DFT (r2SCAN) run on orthorhombic rhodium germanide (Rh2Ge) (Pnma), (013) slab finished: work function Φ = 4.8 eV
DFT (PBEsol) run on orthorhombic V-Co-Al compound VCoAl (010) (Cmcm), ISPIN = 1 finished: work function Φ = 4.9 eV
r²SCAN+rVV10 run on tetragonal zirconium gallium phosphide (Zr4GaP) (P4/mcc), (101) slab finished: work function Φ = 3.5 eV
DFT (r2SCAN) run on cubic Mn-Ga compound MnGa4 (411) (Im-3m) finished: work function Φ = 4.2 eV
DFT (r2SCAN) run on hexagonal scandium niobium nitride (ScNbN2) (P6_3/mmc), (10-10) slab finished: work function Φ = 3.2 eV
DFT (r2SCAN) run on orthorhombic lithium iridium oxide (LiIrO3) (Cmcm), (010) slab finished: work function Φ = 4.2 eV
DFT (LDA) run on B19 MoIr (Pmma), (001) surface finished: work function Φ = 5.3 eV
DFT (r2SCAN) run on face-centered cubic metallic rhodium (110) finished: work function Φ = 4.5 eV; vs measured: work function 4.8 eV ((110) face)